First-principles data

dizirconium silicide (space group I4/mcm) | HISS | mean atomic volume: 19.2 Å^3/atom; vs expt.: volume = 19.39 Å³/atom (diffraction)
SnZnRhRu (space group F-43m) | r²SCAN | mean atomic volume: 14.9 Å^3/atom
HfTiGe4 (space group Amm2), +2.4% biaxial strain in the (001) plane | LDA | mean atomic volume: 16.6 Å^3/atom
In3Ga2Al2N7 (space group I-4m2) | r²SCAN | mean atomic volume: 12.7 Å^3/atom
hafnium triselenide (space group P21/m), (001)-plane biaxial strain: -1.5% | r2SCAN+D3(BJ) | mean atomic volume: 23.0 Å^3/atom
MoSi5C6 (space group P3m1) | MS-PBEl | mean atomic volume: 10.9 Å^3/atom
Li2SiS3 (space group Cmc21), at p = 4 GPa | WC | mean atomic volume: 17.9 Å^3/atom
GaInAl2AsSb3 (space group Amm2) | HISS+SOC | mean atomic volume: 28.5 Å^3/atom
AuTiHf (space group P4/nmm) | MACE-MPA-0 (machine-learned potential) | mean atomic volume: 18.8 Å^3/atom
Cs2H2SSe (space group Pm) | SevenNet-l3i5 (machine-learned potential) (remark: doubtful: it relaxed to a cell whose proportions differ from the given one's by over 8%) | mean atomic volume: 34.2 Å^3/atom
VCa2O3 (space group C2/m) | PBEsol | mean atomic volume: 11.8 Å^3/atom
InGa5N6 (space group P3m1) | GFN1-xTB (tight binding) | mean atomic volume: 13.6 Å^3/atom
ZnMgNaKP2 (space group Pmm2) | PBEsol | mean atomic volume: 21.6 Å^3/atom
Cu6CdSi (space group P-6m2) | PET-MAD-S 1.6 (machine-learned potential) | mean atomic volume: 12.6 Å^3/atom
GaZnPd4P (space group P4/mmm) | r²SCAN | mean atomic volume: 14.7 Å^3/atom
NbRb3Se3Te (space group R3m) | MACE-MPA-0 (machine-learned potential) | mean atomic volume: 38.7 Å^3/atom